Q: What does DFT (PBEsol) give for the (1 1 0) surface of Zr<sub>2</sub>CO (No. 123) (4.6 Å thick)?
A: The work function φ is 2.60 eV.

Q: What does r2SCAN meta-GGA give for the (1 0 0) surface of Ca<sub>4</sub>P<sub>2</sub>O (No. 139) (6.8 Å thick)?
A: The work function φ is 3.07 eV.

Q: What does DFT (PBE) give for the (1 1 0) surface of B1 LaSb (9.1 Å thick)?
A: The work function φ is 3.51 eV.

Q: What does DFT (PBE) give for the (0001) surface of C40 TaSi2 (P6222) (6.6 Å film)?
A: The work function φ is 4.38 eV.
Experimentally, TaSi2 (P6222) has a work function of 4.71 eV (298 K).

Task: estimate the DFT (PBE) result for the (11-20) surface of LaAgCu (No. 187) (9.2 Å thick).
Answer: work function φ 3.46 eV

Task: estimate the DFT (PBE) result for the (0 0 1) surface of B1 HfC (7.0 Å thick).
Answer: work function φ 3.88 eV
As measured, HfC (Fm-3m) has a work function of 4.63 eV.

Task: estimate the DFT (PBEsol) result for the (11-20) surface of RhCo (No. 166) (5.2 Å thick).
Answer: work function φ 4.61 eV

Task: estimate the PBE+rVV10L result for the (010) surface of La3Pb7 (Cmmm) (13.0 Å film).
Answer: work function φ 3.37 eV

Task: estimate the DFT-LDA result for the (1 0 0) surface of Pd<sub>2</sub>Ni<sub>5</sub> (No. 12) (12.5 Å thick).
Answer: work function φ 5.20 eV

Task: estimate the DFT (PBEsol) result for the (11-20) surface of ordered Mo<sub>0.5</sub>W<sub>0.5</sub>N (No. 187) (7.1 Å thick).
Answer: work function φ 4.52 eV

Q: What does r2SCAN meta-GGA give for a sheet of HfSnSe4 (P2/m) (2 layers)?
A: The work function φ is 6.05 eV.

Q: What does PBE+D3(BJ) give for N incorporated on the Se sublattice (6-fold site) in a sheet of Sb<sub>2</sub>SeTe<sub>2</sub> (sublattice concentration 1/4) (remark: doubtful)?
A: The work function φ is 4.90 eV.